Simulation summary

| formula | space group | system | theory | remark | result | measured |
|---|---|---|---|---|---|---|
| In2BAs3 | P3m1 | Ge on the B site (GeB), under +3% of biaxial strain in the (0001) plane (on the ordered crystal's own axes), 1 in 4 | DFT (PBE) | doubtful: the cells may differ in a second way, such as a distortion that only some of them made, so their differences needn't come from the stated change | mean density of states in a window of roughly ±0.4 eV centred on EF 0.146 states/eV per atom | - |
| Ag2AlGaSe4 | I-4 | - | DFT (PBEsol) | - | incompressibility 61 GPa | - |
| Y2Sc3InN6 | C2/m | - | PBE0 | - | calculated VBM–CBM gap 2.26 eV | - |
| AlGaPAs | Pmm2 | neutral As-site vacancy (VAs), 32-atom cell | DFT (r2SCAN) | - | net μ_spin per cell 0.930 μ_B; largest local magnetic moment (spin contribution) 0.058 μ_B | - |
| Ga4AlP5 | R3m | (11-20) surface, 5.8 Å film | DFT (r2SCAN) | - | IP 5.72 eV | - |
| MgAl2O4 spinel | Fd-3m | - | DFT-LDA | - | enthalpy of formation -3.35 eV atom⁻¹ | formation enthalpy = -2299.1 kJ/mol (spinel, 298.15 K, about 15% inversion) |
| Ta2WMoSi8 | Cmm2 | (010)-oriented surface, 8.0 Å film | DFT (r2SCAN) | - | mean density of states in a window of roughly ±0.2 eV centred on EF 0.426 states/eV per atom | - |
| VSe | P63/mmc | (11-20) surface, 3.6 Å film | DFT (PBE) | not the ground state | mean density of states in a window of roughly ±0.4 eV centred on EF 0.819 states/eV per atom; spin polarisation near the Fermi level 43.22 %; largest local magnetic moment (spin contribution) 2.876 μ_B | - |
| YScN2 | P4/mmm | (110) surface, 9.4 Å film | hybrid DFT (HSE06) | - | conduction band minimum below the vacuum level 2.60 eV | - |
| cubic SrTiO3 | Pm-3m | - | DFT-LDA | - | Voigt–Reuss–Hill shear modulus 125.5 GPa; isotropic Young's modulus in the Voigt–Reuss–Hill (VRH) scheme 312.3 GPa; second-order elastic constant C11 386.2 GPa; second-order elastic constant C12 112.5 GPa; second-order elastic constant C44 118.4 GPa | shear modulus = 116.8 GPa, Young's modulus = 285 GPa, C11 = 311.6 GPa (cubic perovskite, single crystal, 295 K, resonant ultrasound spectroscopy), C12 = 102 GPa (cubic perovskite, single crystal, 300 K, resonant ultrasound spectroscopy), C44 = 120.8 GPa (cubic perovskite, single crystal, 295 K, resonant ultrasound spectroscopy) |
| β-NaFeO2-type LiGaS2 | - | (010)-oriented surface, 15.8 Å film | DFT (r2SCAN) | - | IP 6.65 eV | - |
| Sc2Ga2SiO8 | C2/m | - | DFT (PBE) | - | calculated VBM–CBM gap 3.34 eV | - |
| In3Ga5Al2As10 | Pm | - | DFT (PBE) | - | average distance from In to its 4 nearest neighbors 2.639 Å; average distance from Ga to its 4 nearest neighbors 2.508 Å | - |
| Mo3TlTe3 | P6_3/m | Se on the Te site (SeTe), 8.33% Se | BLYP | - | calculated gap between the highest occupied and lowest unoccupied levels 0.000 eV | - |
| Re3Ir | I4/mmm | - | r2SCAN+rVV10 | - | mean density of states in a window of roughly ±0.2 eV centred on EF 0.689 states/eV per atom; mean Fermi speed 6.020 10⁵ m/s | - |
| shandite Co3Sn2S2 | - | P on the S site (PS), 1 in 8 | DFT (PBEsol) | - | net μ_spin per cell 3 μ_B; largest local magnetic moment (spin contribution) 0.281 μ_B | - |
| rutile-type WO2 | - | (001)-oriented surface, 4.1 Å film | DFT (PBE) | - | mean density of states in a window of roughly ±0.2 eV centred on EF 0.292 states/eV per atom | - |
| Al2Au | I4/mcm | neutral Al-site vacancy (VAl), 24-atom cell, Au-rich | DFT (PBEsol) | - | energy of formation 0.81 eV | - |
| In5GaSb6 | Pm | - | DFT (PBEsol) | - | incompressibility 44 GPa | - |
| ordered Ge1.5Si1.5N4 | P-6 | O on the N site (ON) (next to 3 Si), 1 in 16 | mBJ | doubtful | net μ_spin per cell 0.001 μ_B; largest local magnetic moment (spin contribution) 0.000 μ_B | - |
| Al5PAs3Sb | R3m | (11-20)-oriented surface, 8.1 Å film | DFT-LDA | - | γ_surf 0.80 J m⁻² | - |
| V2Fe2BiSb | P-4m2 | - | DFT (r2SCAN) | - | Debye temperature ΘD from the average sound velocity 306.9 K | - |
| SrSi2 | P-3m1 | (11-20)-oriented surface, 5.9 Å film | DFT (PBE) | doubtful: it includes the strain energy of another functional's geometry | γ_surf 0.61 J m⁻² | - |
| H2NiO2 | P-3m1 | 2D slab, 3 layers | DFT-LDA | - | conduction-band effective mass 1.57 m0 | - |